tetragonal Ni2PdCo in I-4m2, tetragonal, neutral oxygen interstitial defect, 32-atom simulation cell by optPBE-vdW (remark: doubtful) -> net spin moment of the cell 26.47 μB
orthorhombic PbO2 in Pnma, orthorhombic, sulfur-for-oxygen substitution (4-fold site), doped with 12.5% sulfur by HSE06 (remark: doubtful: the average over energy may be far from the value at the Fermi level itself, and can even change the other way) -> density of states within about 0.4 eV of the Fermi level 0.060 states/eV per atom
tetragonal YOCl (1 0 0), film thickness 7.7 Å by LDA (remark: doubtful: it includes the strain energy of another functional's geometry) -> surface energy 0.94 J/m²
Cs2ZnCdAs2 in P-4m2 by HSE06 -> volume 30.9 Å³ per atom
tetragonal Pt3MnLa2As4 in P-4m2, tetragonal, neutral vacant lanthanum site, 30-atom simulation cell by PBEsol+DMFT (remark: not the ground state) -> largest lasting moment of a d shell in the paramagnet 3.550 μB, largest instantaneous moment of a d shell 3.693 μB
orthorhombic Ni3Co3WTa in Amm2, orthorhombic by PBEsol -> density of states within about 0.4 eV of the Fermi level 0.697 states/eV per atom
trigonal Ir3Sc3Ge2Si in P31m, trigonal, platinum-for-iridium substitution, 1/9 substitution by PBEsol -> density of states within about 0.4 eV of the Fermi level 0.377 states/eV per atom
Tl2PtCl6 in Fm-3m, (111) surface, 11.2 Å film by PET-OMat-S (machine-learned potential) -> surface energy 0.04 J/m²
PbVO3Cl in Pnma by r²SCAN -> volume 16.1 Å³ per atom
hexagonal Pt2Si3 in P6_3/mmc, hexagonal, rhenium-for-silicon substitution (4-fold site), 1/18 substitution by LDA (remark: doubtful: it includes the strain energy of another functional's geometry) -> substitution energy 3.05 eV
monoclinic NiTa2Ge (0 1 0) in P2_1/m, monoclinic, film thickness 5.4 Å by r2SCAN+rVV10 -> electron affinity 4.31 eV
C15 TiCo2 in Fd-3m, Ge substituting for Ti, 1 in 8 by WC (remark: doubtful: it includes the strain energy of another functional's geometry) -> substitution energy 1.44 eV
tetragonal GeSi2 (1 0 0) in I4_1/amd, tetragonal, 7.8-Å-thick slab passivated with hydrogen by HSE06 -> distance between the film's outermost nuclei other than H 5.834 Å, shortest distance between two atoms other than H 2.344 Å
K2PbHfSe4 in P2/m, neutral Hf vacancy, 32-atom cell, from the pure elements by LDA (remark: doubtful: it includes the strain energy of another functional's geometry) -> formation energy 6.51 eV
rhombohedral PbZnF6 in R-3, rhombohedral by r²SCAN -> lattice constant a 5.172 Å, lattice constant c 14.32 Å [measured: a = 5.21, c = 14.15 Å]
cubic BiCuCa (1 1 0) in F-43m, cubic, film thickness 4.7 Å by PBEsol -> mean distance to the nearest neighbour 2.695 Å, distance between the film's outermost nuclei 2.556 Å, shortest distance between two atoms 2.682 Å
monoclinic NiMnPd6S8 in P2/m, monoclinic by r²SCAN -> density of states within about 0.4 eV of the Fermi level 0.254 states/eV per atom, spin polarisation near the Fermi level 3.37 %, largest spin moment on one atom 3.988 μB, energy of mixing from Pd3NiS4 and Pd3MnS4 in the P42/m structure 4.590 meV/atom
Li2CdSiS4 in I-4 by r²SCAN -> lattice constant a 5.622 Å, lattice constant c 10.55 Å
Pd2Se3 in R-3c, (0001) surface, 8.2 Å film by OFR2 -> work function 5.19 eV
HfRuGa in P-62m, (10-10) surface, 6.1 Å film by r²SCAN -> work function 4.34 eV
Cu2GeTe3 in Cm by r²SCAN -> elastic Debye temperature 227.5 K
trigonal Ga5InPSb5 in P3m1, trigonal by r²SCAN -> lattice constant a 4.312 Å, lattice constant c 21.16 Å
monoclinic ZrS2 in C2/m, monoclinic, neutral sulfur on the zirconium site (site 2 of 2), 36-atom supercell, S-rich conditions by r2SCAN+D3(BJ) -> formation energy 1.64 eV
ScPt2Zn in P63/mmc, (10-10) surface, 11.1 Å film by r²SCAN -> mean distance to the nearest neighbour 2.587 Å, distance between the film's outermost nuclei 9.675 Å, shortest distance between two atoms 2.500 Å
Ti2TaNi2Al5 in P4/mbm by PBEsol -> volume 14.5 Å³ per atom
Ni5Al in Pmmn, (010) surface, 11.1 Å film by PBEsol -> net magnetic moment 0.27 μB per atom
tetragonal ScGeSe in P4/nmm, tetragonal by r2SCAN+SOC -> formation energy -1.18 eV per atom
tetragonal Au8Ni (0 0 1) in I4/mmm, tetragonal, film thickness 8.0 Å by PBEsol -> surface energy 1.30 J/m²
monoclinic Au5Nb in P2/m, monoclinic by r²SCAN -> bulk modulus 161 GPa
Au2InSn3 in P-6m2, neutral Sn-on-In antisite, 36-atom cell, from the pure elements by HSE06 (remark: doubtful: it includes the strain energy of another functional's geometry) -> formation energy -0.03 eV
cubic Al12V (0 0 1) in Im-3, cubic, film thickness 11.3 Å by HSE06 (remark: doubtful: the cells may be in different spin or electronic states, so their differences needn't come from the stated change) -> density of states within about 0.2 eV of the Fermi level 0.363 states/eV per atom
zinc-blende BeS in F-43m, Bi substituting for Be, 12.5% Bi by AM05 (remark: doubtful) -> net spin moment of the cell 0.359 μB, largest spin moment on one atom 0.037 μB